Calculated properties

tetragonal intermetallic VRu8 (I4/mmm) / PET-OMat-S (machine-learned potential) / cell volume per atom 13.8 Å³/atom
trigonal intermetallic V3Mo2Cr4 (P-3m1), pressurized to 20 GPa / DFT (PBEsol) / cell volume per atom 11.8 Å³/atom
triclinic C18H10Cl2 (P-1), pressurized to 3 GPa / HSE06+D3 / cell volume per atom 9.1 Å³/atom; vs measured: C18H10Cl2 (P-1) at ambient pressure: volume = 10.80 Å³/atom (293 K, diffraction)
orthorhombic Ba2ScBiPb2O9 (Cmmm) / DFT (PBEsol) / cell volume per atom 14.8 Å³/atom